Calculated properties

Fe2PtPdNi4 in Pmm2 by LDA → net magnetic moment μ 1.17 μB per atom
Fe2CoGe in F-43m, +2% uniaxial strain along [001] by WC → net magnetic moment μ 1.25 μB per atom; vs measured: unstrained Fe2CoGe (F-43m): saturation moment per atom 1.25 μB (polycrystal, 5 K, SQUID magnetometry at 5 T)
NpS in Fm-3m by r²SCAN → net magnetic moment μ 2.09 μB per atom
Fe₃CoPdMn in P3m1, at a pressure of 10 GPa by r²SCAN → net magnetic moment μ 2.33 μB per atom
Mn2FeAs in F-43m, +2% biaxial strain in the (110) plane by BEEF-vdW (remark: doubtful) → net magnetic moment μ 0.75 μB per atom
TiCoPtAl in F4̄3m, +2.4% [001] uniaxial strain, lateral dimensions fixed by r2SCAN+rVV10 → net magnetic moment μ 0.50 μB per atom
NbCo3Si2 in P4/mmm, on the lattice of NbCo3Ge2 by PBEsol → net magnetic moment μ 0.16 μB per atom
Co₂Ni₂Cu₃ in Imm2 by vdW-DF2 → net magnetic moment μ 0.55 μB per atom
NbCo4Ti5 in P4/mmm by MS-PBEl → net magnetic moment μ 0.33 μB per atom
L12 TiCo₃ by PBEsol → net magnetic moment μ 0.63 μB per atom
FePt₂Zn in P4/mmm by r²SCAN → net magnetic moment μ 0.92 μB per atom
Zr₂MnPt₉ in P4/mmm by r2SCAN+SOC → net magnetic moment μ 0.41 μB per atom
MnPtRh₂ in P4/mmm, at a pressure of 2.5 GPa by PBEsol → net magnetic moment μ 0.73 μB per atom
Co₈Ru in I4/mmm by PBEsol (remark: doubtful: two programs disagree under PBEsol) → net magnetic moment μ 1.40 μB per atom
Ta₃Fe₂Au in P4/mmm, using the Zr₃Fe₂Au cell parameters by PBEsol → net magnetic moment μ 0.36 μB per atom
MnPd₄ in P1̄, uniaxial [010] strain of +1% by SCAN+rVV10 → net magnetic moment μ 0.00 μB per atom
Cs₂Li₄ReO₆ in P3̄m1 by PBEsol → net magnetic moment μ 0.08 μB per atom
LaNiO6I in P312 by HSE06 → net magnetic moment μ 0.22 μB per atom
erbium monophosphide in Fm3̄m, +3.6% (110) biaxial strain by PBEsol (remark: not the ground state) → net magnetic moment μ 1.39 μB per atom
HfZr₃Co₄Pt₄In₄ in P4̄3m, ↑↑ spin arrangement by HSE06 → net magnetic moment μ 0.50 μB per atom
Rh2O3(II)-type iron sesquioxide, -0.75% (100) biaxial strain by r²SCAN → net magnetic moment μ 2.00 μB per atom; vs measured: unstrained Fe2O3 (γ (cubic, spinel type), Fd-3m): saturation moment per atom 0.478 μB (at saturation)
MnTiSb₂ in P3̄m1, moments aligned ↑↑↓ by BLYP+SOC → net magnetic moment μ 0.28 μB per atom
TaVSi₆C₈ in Pm, uniaxial [100] strain of -3% by r²SCAN → net magnetic moment μ 0.07 μB per atom
MnSeTe in P3m1 by LDA → net magnetic moment μ 0.72 μB per atom
NpAl3 in Pm-3m, +3% uniaxial strain along [110] by HSE06 (remark: not the ground state) → net magnetic moment μ 1.01 μB per atom
AgTlMnTe₂ in F222 by GAM → net magnetic moment μ 0.00 μB per atom
Hf2IrRhCo2Ga2 in P-4m2 by LDA → net magnetic moment μ 0.20 μB per atom
Mg₄La₂NdCu₄ in Immm by PBEsol (remark: doubtful: the cells may be in different spin or electronic states, so their differences needn't come from the stated change) → net magnetic moment μ 0.34 μB per atom
FeSn2 in I4/mcm, +3% shear strain between [100] and [001] by MVS → net magnetic moment μ 0.61 μB per atom
Ti₃CoS₆ in R3, R3 atomic arrangement with 45% mixed pairs by r²SCAN → net magnetic moment μ 0.19 μB per atom; vs measured: Ti3CoS6 (phase not stated): saturation moment per atom 0.05 μB (saturation moment, per intercalated metal atom)
MnFe₆Pt in Pmm2 by r²SCAN → net magnetic moment μ 2.57 μB per atom
RaMoF₆ in R3̄m, +1% (112̄0) biaxial strain by HSE06 → net magnetic moment μ 0.25 μB per atom